Al4GeS7 (Pmn21) | r2SCANh | calculated least direct gap 3.69 eV | density 2.35 g/cm³
Cu2SSe3SiZn (Cm) | HSE06 hybrid DFT | calculated least direct gap 1.78 eV | density 4.92 g/cm³ | energy above competing phases 10 meV/atom
Ge2HN3 (Cmc21) | HSE06 hybrid DFT | calculated least direct gap 4.75 eV | calculated band gap with spin-orbit coupling 4.55 eV
ordered Mg0.5Cd0.5O (R-3m) | HSEsol | calculated least direct gap 3.52 eV | density 6.44 g/cm³ | energy above competing phases 56 meV/atom
LuCuW2O8 (P2/c) | HSE06 hybrid DFT | calculated least direct gap 2.21 eV | calculated band gap with spin-orbit coupling 1.98 eV
AgGaMg2Te4 (I-42m) | HSE06 hybrid DFT | calculated least direct gap 2.13 eV
Tl2Pt3SnS6 (P-3m1) | HSE06 hybrid DFT | calculated least direct gap 1.88 eV
AgBa2O4Sc (P4/mmm) | HSE06 hybrid DFT | calculated least direct gap 3.30 eV
ZnIn2Se4 (P-3m1) | HSE06+D3 | calculated least direct gap 0.94 eV | density 5.73 g/cm³ | energy above competing phases 69 meV/atom; vs experiment: ZnIn2Se4 (alloy, I-42m): smallest direct gap = 1.82 eV; ZnIn2Se4 (defect chalcopyrite, I-4): density = 5.44 g/cm³
AlAsGaP (Cc) | HSE06 hybrid DFT | calculated least direct gap 2.13 eV
Ag2CdGeSeTe3 (Cm) | HSE06 hybrid DFT | calculated least direct gap 0.64 eV
BeSb4Sn2Zn (I-4) | HSE06 hybrid DFT | calculated least direct gap 0.87 eV
Cs2Mo3O10 (C2/c) | HSE06 hybrid DFT | calculated least direct gap 5.01 eV | calculated band gap with spin-orbit coupling 4.93 eV
hexagonal GaInO3 (P63/mmc) | HSE06 hybrid DFT | calculated least direct gap 3.58 eV | calculated band gap with spin-orbit coupling 3.34 eV; vs experiment: GaInO3 (β-Ga2O3 type, C2/m): band gap = 3.3 eV (approximate)
ClSY (Pmmn) | HSE06 hybrid DFT | calculated least direct gap 3.91 eV
SSeSi (P21/c) | HSE06 hybrid DFT | calculated least direct gap 3.72 eV | calculated band gap with spin-orbit coupling 3.69 eV